DFT results

Q: What does DFT (LDA) give for LaCu2Si (space group R-3m, #166)?
A: The density of electronic states g(E) within roughly 0.2 eV on either side of the Fermi level is 0.583 states/eV per atom and the mean carrier speed at the Fermi energy is 4.684 10⁵ m/s.

Task: estimate the AM05 result for Nb2CP MAX phase.
Answer: density of electronic states g(E) within roughly 0.2 eV on either side of the Fermi level 0.322 states/eV per atom

Task: estimate the r2SCAN+rVV10 result for Ni2PtPd (space group I4/mmm, #139).
Answer: density of electronic states g(E) within roughly 0.2 eV on either side of the Fermi level 1.168 states/eV per atom, mean carrier speed at the Fermi energy 3.046 10⁵ m/s, spin polarization near the Fermi level -70.78 % and maximum local spin moment 0.929 μ_B

Q: What does DFT-PBEsol give for GaAl2Sb3 (space group I-4m2, #119) (-0.5% axial strain in the [001] direction)?
A: The a-axis length is 4.363 angstrom, the unit cell dimension c is 18.31 angstrom, the mass density is 4.660 g/cm³, the mean distance to the closest neighbouring atom is 2.660 angstrom, the smallest first-neighbour distance of aluminum is 2.665 angstrom and the largest Al–ligand distance in the first coordination shell is 2.667 angstrom.

Task: estimate the DFT-PBE result for Ni8CAs (space group P4/mmm) (remark: doubtful: it includes the strain energy of another functional's geometry).
Answer: enthalpy of formation 0.56 eV per atom

Q: What does DFT-PBEsol give for Co2PAs2Cl (space group P21) (+3.6% shear strain between [001] and [010])?
A: The mean distance to the closest neighbouring atom is 2.264 angstrom, the smallest first-neighbour distance of arsenic is 2.233 angstrom and the largest As–ligand distance in the first coordination shell is 2.606 angstrom.

Q: What does DFT-PBE give for InGa2N2Sb (space group Imm2, #44)?
A: The density of electronic states g(E) within roughly 0.2 eV on either side of the Fermi level is 0.186 states/eV per atom.

Q: What does PET-OMat-S (machine-learned potential) give for WMoMnB2 (space group Cmmm) (-0.75% biaxial strain in the (001) plane)?
A: The energy difference ΔE with respect to the unstrained lattice is 1.308 meV/atom and the mean biaxial stress (tension positive) is -2.586 GPa.

Q: What does DFT-PBEsol give for TaNbN2 (space group P3m1)?
A: The a-axis length is 2.952 angstrom, the unit cell dimension c is 16.61 angstrom, the mass density is 12.00 g/cm³, the mean distance to the closest neighbouring atom is 2.192 angstrom, the smallest first-neighbour distance of tantalum is 2.188 angstrom and the largest Ta–ligand distance in the first coordination shell is 2.201 angstrom.

Q: What does DFT-PBE give for ZrMo5N6 (space group C2/m, #12)?
A: The density of electronic states g(E) within roughly 0.4 eV on either side of the Fermi level is 0.391 states/eV per atom.

Q: What does PET-OMAD-S (machine-learned potential) give for wurtzite magnesium oxide (+2.25% shear deformation between [1-100] and [11-20])?
A: The energy difference ΔE with respect to the unstrained lattice is 0.806 meV/atom and the shear stress τ is 0.971 GPa.

Q: What does rSCAN give for CSi3 (space group P-4m2, #115)?
A: The density of electronic states g(E) within roughly 0.2 eV on either side of the Fermi level is 0.098 states/eV per atom.

Task: estimate the PBE+D3(BJ) result for NbMoS2Se2 (space group P-6m2, #187).
Answer: volume 19.1 A^3/atom

Task: estimate the DFT-PBE result for rhombohedral BiFeO3 (space group R3c) (+0.5% uniaxial strain along [11-20]) (remark: not the ground state).
Answer: a-axis length 5.566 angstrom, unit cell dimension c 13.86 angstrom, mass density 8.348 g/cm³, mean distance to the closest neighbouring atom 2.059 angstrom, smallest first-neighbour distance of bismuth 2.354 angstrom and largest Bi–ligand distance in the first coordination shell 2.484 angstrom
As measured, unstrained BiFeO3 (R3c) has a density of 8.39 g/cm³ (polycrystal, X-ray). As measured, unstrained BiFeO3 (R3c) has a = 5.582, c = 13.878 Å (diffraction).

Q: What does DFT-PBE give for SrBiNO2 (space group I4/mcm) (at 5 GPa) (remark: doubtful)?
A: The density of electronic states g(E) within roughly 0.2 eV on either side of the Fermi level is 0.534 states/eV per atom.

Q: What does WC give for rock-salt GaN (space group Fm-3m)?
A: The volume is 9.5 A^3/atom.
Experimentally, GaN (P63mc) has a volume of 11.52 Å³/atom (diffraction).

Q: What does DFT-PBE give for Ho14Mn3As12 (space group R3, #146)?
A: The volume is 22.2 A^3/atom.

Task: estimate the MACE-MPA-0+D3(BJ) (machine-learned potential) result for Ca2ScNbO6 (space group Pmm2) (remark: without LO-TO splitting).
Answer: highest Γ-point phonon frequency 786 1/cm

Task: estimate the MACE-MPA-0 (machine-learned potential) result for In3Au5S4 (space group C2/m, #12) (remark: doubtful: it relaxed to a cell whose proportions differ from the given one's by over 8%).
Answer: enthalpy of formation -0.07 eV per atom

Q: What does MACE-MPA-0 (machine-learned potential) give for Hf2ZrTiO8 (space group Pmm2) (at 4.5 GPa)?
A: The volume is 10.9 A^3/atom.

Q: What does DFT-PBEsol give for MoSn2 (space group P6222, #180) ((0001) biaxial strain, ε = -1.6%)?
A: The out-of-plane strain ε_⊥ for the (0001) orientation is 1.047 %.

Task: estimate the r2SCAN+D3(BJ)-ATM result for L12 LiAl3 (+6.75% shear deformation between [001] and [110]) (remark: doubtful).
Answer: mean carrier speed at the Fermi energy 12.05 10⁵ m/s

Q: What does rigid-ion Morse (force field) give for ordered Mg0.75Zn0.25O (space group Pmm2, #25) ((010) biaxial strain, ε = -1.5%)?
A: The volume is 10.9 A^3/atom.

Task: estimate the DFT-PBEsol result for cubic BTO (space group Pm-3m, #221) ((110) biaxial strain, ε = -1.5%).
Answer: volume 12.4 A^3/atom
Experiment gives unstrained BaTiO3 (Pm-3m) a volume of 12.87 Å³/atom (diffraction).